We ran PET-OMat-S (machine-learned potential) on ZrNiGe4 (space group #123) and found that its mean atomic volume is 18 Å3/atom.
When W (space group #227) is calculated with EAM (force field), the mean atomic volume is 17 Å3/atom. In experiments on W (Im-3m), the volume is 15.85 Å³/atom (diffraction).
When FeAlSn (space group #107) is calculated with RPA@PBEsol (remark: doubtful: it includes the strain energy of another functional's geometry), the formation energy per atom is 0.0 eV per atom.
We ran BEEF-vdW on RbCuSi2 (space group #131) (remark: without LO-TO splitting) and found that its highest Γ-point phonon frequency is 694 1/cm.
We ran r2SCAN on Al7As3Bi4 (space group #160) and found that its mean atomic volume is 28 Å3/atom.
We ran HSE06 on TaZn2 (space group #227) and found that its formation energy per atom is -0.1 eV per atom.
When Zn2Ni12CuAg (space group Cmmm) (-1.5% biaxial strain in the (001) plane) is calculated with PBEsol+DMFT, the maximum dynamically screened moment of a d shell in the paramagnetic state is 0.257 μB, the largest equal-time local magnetic moment of any d shell is 1.014 μB and the effective mass enhancement is 2.091.
We ran MACE-MPA-0 (machine-learned potential) on ZnSnO3 (space group #167) and found that its formation energy per atom is -1.7 eV per atom.